Simulation summary

Crystal, Symmetry, System, Method, Remark, Result, measured
Pb1 Sn1 Te2, P4/mmm, -, GGA-PBEsol, -, volumetric mass density 7.487 g/cm³; mean distance to the closest neighbouring atom 3.181 angstrom; mean Pb–neighbor distance (6 nearest neighbors) 3.182 angstrom; mean Sn–neighbor distance (6 nearest neighbors) 3.182 angstrom, -
BiScAl2N4, R-3m, -, PET-OMAD-S (machine-learned potential), -, ΔEf -0.85 eV/atom, -
rutile-type rhodium dioxide, -, -, GGA-PBE, -, average volume per atom 10.7 Å3/atom, -
Al2 Sn1, Fm-3m, -, GGA-PBE, doubtful, density of states N(E) averaged over approximately EF ± 0.2 eV 0.243 states/eV per atom, -
Al2 B1 P3, P3m1, ε_biax = -0.8% in the (0001) plane, PET-OMat-S (machine-learned potential), -, strain energy Es 1.348 meV per atom; average in-plane stress (σxx + σyy)/2 (tensile > 0) -1.534 GPa, -
K (potassium), Im-3m, ε_biax = -0.8% in the (110) plane, GGA-PBEsol, -, density of states N(E) averaged over approximately EF ± 0.2 eV 0.733 states/eV per atom; mean magnitude of the group velocity on the Fermi surface 8.360 10⁵ m/s; unscreened plasma energy averaged over polarisation directions 4.235 eV; ⟨ρλ⟩ (orientational average) 21.72 10⁻¹⁶ Ω m²; strain energy Es 0.150 meV per atom; average in-plane stress (σxx + σyy)/2 (tensile > 0) -0.052 GPa, "unstrained K (Im-3m): plasma energy = 3.84 eV (300 K, extrapolated from infrared, Drude fit from infrared)"
zinc-blende InP, F-43m, "+3% uniaxial strain along [001], other dimensions held", rev-vdW-DF2, doubtful: the gap is so narrow that the bands may be crossed or inverted, calculated energy band gap 0.11 eV, "unstrained InP (zincblende, F-43m): band gap = 1.34 eV (300 K, direct)"
orthorhombic dicalcium silicide, Pnma, -, GGA-PBEsol, -, volumetric mass density 2.256 g/cm³; mean distance to the closest neighbouring atom 2.997 angstrom; cell parameter a 7.457 angstrom; b 4.786 angstrom; c 8.931 angstrom; avg. 1NN shell distance (Ca site) 3.057 angstrom, "density = 2.17 g/cm³ (PbCl2 type), a = 7.691, b = 4.817, c = 9.048 Å (powder, diffraction, on the paper's own axes)"
Mg3Sb2 (magnesium antimonide), P-3m1, ε_biax = +3% in the (0001) plane, r²SCAN, -, average volume per atom 27.3 Å3/atom, unstrained Mg3Sb2 (P-3m1): volume = 26.18 Å³/atom (diffraction)
Be1 S2 Zn1, P3m1, "ε_[0001] = -2%, uniaxial", LDA, -, me* 0.44 m_e, -
SrLa3Bi2, Immm, -, vdW-DF, doubtful: it includes the strain energy of another functional's geometry, alloy formation enthalpy from the I4/mmm parent compounds Sr2Bi and La2Bi 93.97 meV per atom, -
hexagonal close-packed magnesium, -, -, GGA-PBEsol, -, cell parameter a 3.184 angstrom; c 5.123 angstrom; volumetric mass density 1.794 g/cm³; mean distance to the closest neighbouring atom 3.153 angstrom; mean Mg–neighbor distance (12 nearest neighbors) 3.168 angstrom, "a = 3.2 Å (hcp), density = 1.74 g/cm³ (cast)"
Rh, Fm-3m, -, GGA-PBEsol, -, average volume per atom 13.5 Å3/atom, volume = 13.75 Å³/atom (diffraction)
ordered Sb0.5PAs0.5Al, P3m1, -, GGA-PBEsol, -, density of states N(E) averaged over approximately EF ± 0.2 eV 0.284 states/eV per atom, -
TiSnS4, I-4, -, PET-OMAD-S (machine-learned potential), -, B0 13 GPa, -
BeMoO4 (beryllium molybdate), F-43m, -, GGA-PBEsol, -, elastic-constant Debye temperature TD 419.9 K, -
SnGe, F-43m, +1.6% biaxial strain in the (001) plane, GGA-PBEsol, -, average volume per atom 29.0 Å3/atom, -
Hg1 O2 Sr1, R-3m, ε_biax = -1.5% in the (0001) plane, GGA-PBEsol, -, second-order elastic constant C33 210.6 GPa; second-order elastic constant C44 3.89 GPa; strain energy Es 2.581 meV per atom; average in-plane stress (σxx + σyy)/2 (tensile > 0) -1.334 GPa; polycrystalline Poisson's ratio ν (Hill average) 0.402, -
C2 Ta1 Zr1, P4/mmm, superlattice with 1/1 periodicity, GGA-PBEsol, -, density of states N(E) averaged over approximately EF ± 0.4 eV 0.279 states/eV per atom; unscreened plasma energy averaged over polarisation directions 6.336 eV; in-plane Drude plasma frequency 6.242 eV; Drude plasma energy ħω_p along the c axis 6.520 eV; ⟨ρλ⟩ (orientational average) 9.916 10⁻¹⁶ Ω m²; ρλ perpendicular to the c-axis 10.17 10⁻¹⁶ Ω m², -
vacancy-ordered double perovskite cesium hexachlorostannate, Fm-3m, -, HSE06@PBE, -, calculated min. direct gap 4.034 eV, band gap = 3.9 eV (vacancy-ordered double perovskite)
F1 H1 Na2, P4/mmm, -, GGA-PBE, -, elastic-constant Debye temperature TD 471.8 K; alloy formation enthalpy from the Fm-3m parent compounds NaF and NaH 6.655 meV per atom, -
CdPb3F8, Pm-3m, -, GGA-PBEsol, -, average volume per atom 15.9 Å3/atom, -
Al1 B1 N2, P-4m2, -, GGA-PBEsol, -, me* 0.41 m_e, -
N1 Ta1 W1, P3m1, -, GGA-PBEsol, -, ⟨ρλ⟩ (orientational average) 6.327 10⁻¹⁶ Ω m²; ρλ perpendicular to the c-axis 6.902 10⁻¹⁶ Ω m²; ρ0 × λ (∥ c) 5.423 10⁻¹⁶ Ω m²; polycrystalline Poisson's ratio ν (Hill average) 0.350; vL (polycrystal) 5.242 km/s; transverse acoustic velocity vT in polycrystalline form 2.517 km/s, -